At the SevenNet-l3i5 (machine-learned potential) level, Pt4CuZn3 [I4/mmm] shows a mean atomic volume of 14.5 Å³ per atom.

According to MACE-MPA-0 (machine-learned potential), post-perovskite MgGeO3 [Cmcm] has a mean atomic volume of 9.4 Å³ per atom. As measured, MgGeO3 (C2/c) has a volume of 10.88 Å³/atom (293 K, diffraction).

At the PET-OMat-S (machine-learned potential) level, Be2HgZn2Se5 [R3m, No. 160] shows a mean atomic volume of 22.3 Å³ per atom.

According to r2SCAN, Ta4V3W [P4/mmm] has a mean atomic volume of 16.1 Å³ per atom.

According to HSE06, RbTlCu4Cl4I2 [Pm, No. 6] has a mean atomic volume of 28.3 Å³ per atom.

According to PBEsol, Fr2TiH6 [P-3m1, No. 164] has a mean atomic volume of 18.3 Å³ per atom.

At the PET-OMAD-S (machine-learned potential) level, Sc4SbTeSeS [P2/m, No. 10] shows a mean atomic volume of 21.2 Å³ per atom.

According to HSE06, lacunar spinel Ti4GaS8 has a mean atomic volume of 18.7 Å³ per atom.

At the PBEsol level, Nb5WCo4 [P4/mmm, No. 123] shows a mean atomic volume of 14.3 Å³ per atom.

At the PBEsol level, NbCu2 [Immm, No. 71] shows a mean atomic volume of 13.5 Å³ per atom.

At the LDA level, β-InSe (-1% [0001] uniaxial strain) shows a mean atomic volume of 28.3 Å³ per atom.

According to PBEsol, ScSb [Pm-3m] has a mean atomic volume of 22.8 Å³ per atom. In the lab, ScSb (Fm-3m) shows a volume of 24.87 Å³/atom (diffraction).